compound & space group & system & theory & remark & top optical phonon [cm⁻¹] & experiment \\
\hline
Cd2Mg2SeTe3 & R3m & - & PBEsol & without LO-TO splitting & 271 & - \\
CdSnAsSb & R3m, rhombohedral & +1.5% uniaxial strain along [0001] & PET-OMat-S (machine-learned potential) & without LO-TO splitting & 205 & - \\
Ta$_2$GaC MAX phase & P6$_3$/mmc, hexagonal & -2.4% biaxial strain in the (0001) plane & PBEsol & without LO-TO splitting & 705 & - \\
HgIn$_4$As$_4$Se & R3m, rhombohedral & on the lattice of HgIn4As4S & PBEsol & without LO-TO splitting & 226 & - \\
monoclinic HfPtRuSb2Ti & Cc, monoclinic & +0.8% uniaxial strain along [010] & PBEsol & without LO-TO splitting & 252 & - \\
B19 VPt & - & +1.5% uniaxial strain along [001] & HSE06 & without LO-TO splitting & 231 & - \\
Mg6ZnSi & Pm-3 & - & HSE06 & without LO-TO splitting & 399 & - \\
LiFeF6 & P312 & - & MACE-MPA-0 (machine-learned potential) & without LO-TO splitting & 492 & - \\
Ti$_2$Ir & I4/mcm, tetragonal & - & GAM & without LO-TO splitting & 246 & - \\
MnNbPt$_2$ & P4/mmm, tetragonal & - & HSE06 & without LO-TO splitting & 232 & - \\
TiMoPd & P4/nmm, tetragonal & - & HSE06 & without LO-TO splitting & 294 & - \\
PdNiF$_6$ & R-3, rhombohedral & +0.75% shear strain between [0001] and [11-20] & PBEsol & without LO-TO splitting & 556 & - \\
AuAgCl$_6$ & P312, trigonal & - & PBEsol & without LO-TO splitting & 301 & - \\
K$_2$ScSbTe$_3$S & Pm, monoclinic & +1.2% uniaxial strain along [001] & r2SCAN & without LO-TO splitting & 248 & - \\
Cu$_2$AsTe & P-6m2, hexagonal & - & HISS & without LO-TO splitting & 212 & - \\
Sn$_3$InO & Pm-3m, cubic & +2% biaxial strain in the (001) plane, other dimensions held & HSE06 & without LO-TO splitting & 83 & - \\
CdZn3S3Te & P3m1 & - & MACE-MPA-0 (machine-learned potential) & without LO-TO splitting & 295 & - \\
RuPt$_2$Li & P4/mmm, tetragonal & - & PET-OMAD-S (machine-learned potential) & without LO-TO splitting & 415 & - \\
barium metatantalate & P4/mmm, tetragonal & - & SOGGA & without LO-TO splitting & 887 & - \\
ZrTa$_2$Rh$_9$ & P-3m1, trigonal & +2% uniaxial strain along [11-20], other dimensions held & r2SCAN & without LO-TO splitting & 242 & - \\
ScRhTe & F-43m, cubic & +2.25% biaxial strain in the (001) plane & PBEsol & without LO-TO splitting & 233 & - \\
CaTlSeBr & R3m, rhombohedral & - & rVV10 & without LO-TO splitting & 207 & - \\
BaSrPt$_2$Ga$_2$Sn$_4$ & Amm2, orthorhombic & - & PET-OMat-S (machine-learned potential) & without LO-TO splitting & 188 & - \\
B8 barium monoxide & - & -1.2% uniaxial strain along [1-100] & PBEsol & without LO-TO splitting & 428 & unstrained BaO (Fm-3m): highest zone-centre phonon = 146 cm⁻¹ (infrared TO mode) \\